Computed values

Compound, Space group, Case, Method, Result, experiment
YScVN₃, P3m1, -, r2SCAN meta-GGA, magnetic moment 0.00 μ_B/atom, -
rutile GeO₂, -, no spin, r2SCAN meta-GGA, cell volume per atom 9.3 Å3/atom, GeO2 (P42/mnm): volume 9.26 Å³/atom (diffraction)
FeGa2Ge, Cmcm, -, r2SCAN meta-GGA, E_f 0.14 eV/atom, -
Sr₂Bi₃RuO₁₂, C2, -, r2SCAN meta-GGA, modulus of elasticity in shear 39 GPa; E 101 GPa, -
Sr2Lu2O5, R-3m, no spin, r2SCAN meta-GGA, ρ 7.66 g/cm^3; crystal binding energy relative to isolated atoms 6.36 eV/atom, -
ordered FeGe₀.₂Si₀.₈, R-3m, -, r2SCAN meta-GGA, ρ 7.30 g/cm^3; formation energy with respect to competing phases 95 meV atom⁻¹; crystal binding energy relative to isolated atoms 4.73 eV/atom; density of states at the Fermi energy 0.15 per eV per atom, -
Ba₂AgC, C2/m, -, r2SCAN meta-GGA, cell volume per atom 38.7 Å3/atom, -
CoTeO₄, P2₁/c, -, r²SCAN+U, highest magnetic moment on any atom 2.62 μ_B; μ0M 0.00 T; energy change from FM to the most stable non-FM ordering -12 meV per magnetic atom, -